Computed values

InGaSe2, sheet by HSE06 hybrid DFT => ionization potential 6.4 eV
As₄S₃Se₃, two-dimensional (2D) nanosheet by HSE06 hybrid DFT (remark: doubtful) => ionization potential 5.7 eV
SSeZr [P3m1], two-dimensional (2D) nanosheet, 4 layers by LAK => ionization potential 6.2 eV
antifluorite Cl₆K₂Pt, (110) surface, 6.9 Å film by PBE0@PBE => ionization potential 8.5 eV
zinc-blende CdSe [F-43m], (110) surface, 8.8 Å film by MS2 => ionization potential 5.9 eV [experiment: CdSe (wurtzite, P63mc): ionisation energy = 6.62 eV ((110) face, photothreshold)]
wurtzite ZnSe [P63mc], (10-10) surface, 6.9 Å film by DFT (PBEsol) => ionization potential 5.7 eV [experiment: ZnSe (F-43m): ionisation energy = 6.7 eV (sum of band gap and electron affinity)]
Y2ScAlO6, (11-20) film, about 8 Å thick, with Se for the outermost O by WC => ionization potential 6.7 eV
1T-HfS₂, two-dimensional (2D) nanosheet, 4 layers by PBE+D3(BJ) => ionization potential 6.3 eV
CGe₂Si₂Sn [P3m1], (112̄0) surface, 7.6 Å film by PBEsol+D3(BJ) => ionization potential 4.7 eV
rhombohedral Al4C3 [R-3m], (11-20) surface, 8.4 Å film by DFT (PBE) => ionization potential 4.8 eV
CaSSrTe [R3m], (112̄0) surface, 6.6 Å film by PBE0@PBE => ionization potential 5.0 eV
AlGa₅P₆ [Cm], (010) surface, 5.8 Å film by DFT (PBEsol) => ionization potential 5.5 eV
MoS₂Se₂W [Cm], two-dimensional (2D) nanosheet, 2 layers by PBE+D3(BJ) (remark: doubtful) => ionization potential 5.2 eV
PbS, two-dimensional (2D) nanosheet by HSEsol => ionization potential 4.7 eV
AlAsGaN [P3m1], (112̄0) surface, 3.6 Å film by DFT (PBEsol) => ionization potential 5.5 eV
β-GaS, two-dimensional (2D) nanosheet, 1 layer by PBE+D3(BJ) => ionization potential 6.3 eV [experiment: GaS (P63/mmc): ionisation energy = 6.5 eV (ultraviolet photoemission in ultrahigh vacuum)]